crystal, symmetry, case, measured, functional, result
BaNa2GeSSe3, #8, +1% biaxial strain in the (001) plane, -, DFT (PBEsol), "direction-averaged hole mass m_h (harmonic mean) 0.982 m₀; energy difference ΔE with respect to the unstrained lattice 0.609 meV atom⁻¹; average in-plane normal stress (+ tensile, − compressive) 0.516 GPa"
NbSe2 (niobium diselenide), #205, -, NbSe2 (P-6m2): volume 22.24 Å³/atom (diffraction), DFT-LDA, cell volume per atom 21 Å³/atom